Calculated properties

At the MACE-MPA-0 (machine-learned potential) level, zinc-blende BP (F-43m) shows a formation energy per atom of -0.41 eV per atom. Experimentally, it has a formation enthalpy of -115 kJ/mol (give or take 0.024, from β-rhombohedral boron and white phosphorus, at 298 K, by fluorine combustion calorimetry).
According to SevenNet-0 (machine-learned potential), Ti<sub>3</sub>Zr<sub>2</sub>HfN<sub>6</sub> (#12) has a formation energy per atom of -1.75 eV per atom.
At the SevenNet-0 (machine-learned potential) level, MnCoAs<sub>2</sub> (#31) shows a formation energy per atom of -0.32 eV per atom.
According to MACE-MPA-0+D3(BJ) (machine-learned potential), ordered TaAs<sub>1.5</sub>P<sub>0.5</sub> (#8) has a formation energy per atom of -0.56 eV per atom.
According to SevenNet-0 (machine-learned potential), YTaSe5S (Pm, no. 6) (remark: doubtful: it includes the strain energy of another functional's geometry) has a formation energy per atom of -0.88 eV per atom.
According to PBEsol, SnMg<sub>2</sub>SiN<sub>4</sub> (#4) has a formation energy per atom of -0.83 eV per atom.
According to AM05, Ba2SrSn3O9 (P-3m1) (remark: doubtful: it includes the strain energy of another functional's geometry) has a formation energy per atom of -2.17 eV per atom.
At the PBE level, Re<sub>2</sub>Ta<sub>3</sub>Sc (#44) shows a formation energy per atom of -0.19 eV per atom.
At the r2SCAN level, W<sub>3</sub>VZr<sub>2</sub>Si<sub>3</sub> (#38) shows a formation energy per atom of -0.43 eV per atom.
At the PBEsol level, Ir<sub>3</sub>Ni<sub>3</sub>Pd<sub>2</sub>Si<sub>8</sub> (#8) shows a formation energy per atom of -0.66 eV per atom.
At the PBEsol level, Ni<sub>3</sub>Co<sub>5</sub>Ge<sub>5</sub>Si<sub>3</sub> (#6) (remark: doubtful: it includes the strain energy of another functional's geometry) shows a formation energy per atom of -0.33 eV per atom.
According to r2SCAN, Ge<sub>3</sub>C (#160) has a formation energy per atom of 0.54 eV per atom.
At the SevenNet-0 (machine-learned potential) level, Hf2Zr2SiGe3O16 (P-4m2) shows a formation energy per atom of -2.72 eV per atom.
At the LDA level, NiCoB2 (P21/m) (remark: doubtful: it includes the strain energy of another functional's geometry) shows a formation energy per atom of -0.39 eV per atom.
At the PET-MAD-S 1.6 (machine-learned potential) level, YIn2N3 (Cmcm) shows a formation energy per atom of -0.65 eV per atom.
At the PBE level, WSiC<sub>2</sub> (#156) (remark: doubtful: it includes the strain energy of another functional's geometry) shows a formation energy per atom of 0.29 eV per atom.